Simulation summary

We ran DFT-LDA on AsClInSc (No. 160) and found that its mean electron effective mass is 1.15 electron masses.

We ran WC on SnYZn (No. 46) and found that its density of states within about 0.2 eV of the Fermi level is 0.603 states/eV per atom.

We ran PET-OMAD-S (machine-learned potential) on Cd₄S₃Se₃Zn₂ (No. 156) (under biaxial strain of -0.75% in the (0001) plane) and found that its volume is 24.3 Å³ per atom.

We ran r²SCAN on ordered AlP₀.₆₂₅As₀.₃₇₅ (No. 6) (remark: doubtful) and found that its mean electron effective mass is 0.33 electron masses.

When HgO₁₄P₄V₂ (No. 2) is calculated with PBE+U, the largest spin moment on one atom is 1.809 μB.

We ran WC on ordered Sn₀.₂₅Ge₀.₂₅Si₀.₅O₂ (No. 10) and found that its computed smallest direct gap is 2.077 eV.

We ran GGA-PBE on L10 MnPd (P4/mmm) (+5.4% shear strain between [100] and [001]) and found that its mean distance to the nearest neighbour is 2.665 Å, its shortest distance from Mn to its first shell of neighbours is 2.665 Å and its longest distance from Mn to its first shell of neighbours is 2.843 Å.

We ran GGA-PBE on Mn₄Si₇Ta₄ (No. 139) and found that its formation energy is -0.52 eV per atom.

When Ga₃Pd₅ (No. 55) is calculated with GGA-PBE, the density of states within about 0.4 eV of the Fermi level is 0.322 states/eV per atom.

We ran HSE06@PBE on AlGeO₈SiTa (No. 119) (under biaxial strain of +0.5% in the (001) plane) and found that its computed band gap is 5.73 eV.

When MoS₈SnZr₂ (No. 156) is calculated with GFN1-xTB (tight binding) (remark: doubtful: it relaxed to a cell whose proportions differ from the given one's by over 8%), the density of states within about 0.4 eV of the Fermi level is 0.392 states/eV per atom.

When Bi₈Te₉ (No. 166) (under biaxial strain of -1% in the (0001) plane) is calculated with B3LYP (remark: doubtful), the computed smallest direct gap is 0.333 eV.

When NbO₄W (No. 119) is calculated with r²SCAN, the density of states within about 0.2 eV of the Fermi level is 0.229 states/eV per atom.

When BiVO4 (Cmmm) is calculated with r²SCAN, the formation energy is -1.76 eV per atom.

Experiment gives Mg2SiO4 (forsterite, Pnma) a band gap of 7.8 eV. We ran HSE on Mg2SiO4 (P-3m1) and found that its computed band gap is 4.57 eV.

When L12 AuCu3 (Pm-3m) (+3% uniaxial strain along [001]) is calculated with EAM (force field) (remark: without LO-TO splitting), the highest zone-center phonon frequency is 229 cm⁻¹.

When a 2D slab of germanium selenide is calculated with optB86b-vdW, the electron affinity is 3.51 eV.

We ran GGA-PBEsol on Al2Mo (Fm-3m) (remark: doubtful) and found that its largest spin moment on one atom is 0.577 μB.

When ordered In₀.₅Ga₀.₅Se₀.₅Te₀.₅ (No. 187) is calculated with PET-OMat-S+D3(BJ) (machine-learned potential), the elastic constant C44 is 9.45 GPa and the Poisson's ratio (Hill average) is 0.264.

We ran GGA-PBEsol on HfWTi2O8 (Imm2) (-0.8% uniaxial strain along [010]) and found that its largest spin moment on one atom is 0.398 μB, its energy relative to the unstrained cell is 0.891 meV/atom and its uniaxial stress, positive in tension is -2.957 GPa.

When ZnSiP2 (I-42d) is measured, the formation enthalpy is -0.321 eV/atom. We ran GGA-PBE on zinc silicon phosphide (No. 156) and found that its formation energy is -0.18 eV per atom.

We ran GGA-PBE on B₄Ir₂Mo (No. 71) (same cell size and shape as MoCo₂B₄) and found that its density of states within about 0.2 eV of the Fermi level is 0.212 states/eV per atom.

We ran EAM (force field) on CuMo (No. 129) (remark: doubtful: it relaxed to a cell whose proportions differ from the given one's by over 8%) and found that its volume is 14.5 Å³ per atom.

As measured, Co (cubic close-packed (fcc), nanocrystalline, Fm-3m) has an ordered moment of 1.8 μB (film, 21.6 nm, for Co, 300 K, SQUID magnetometry). We ran WC on cobalt (No. 225) and found that its density of states within about 0.2 eV of the Fermi level is 1.190 states/eV per atom, its mean Fermi velocity is 3.682 10⁵ m/s, its spin polarisation near the Fermi level is -73.54 % and its largest spin moment on one atom is 1.702 μB.